rigid-ion Morse (force field) predicts that rutile tin(IV) oxide in P4<sub>2</sub>/mnm, no. 136 ((100) biaxial strain, ε = +1%) has a cell volume per atom of 12 Å³/atom. Experimentally, unstrained SnO2 (P42/mnm) has a volume of 11.92 Å³/atom (diffraction). PET-OMat-S (machine-learned potential) gives Ti<sub>2</sub>WB<sub>6</sub> in R-3m, no. 166 a bulk modulus of 265 GPa.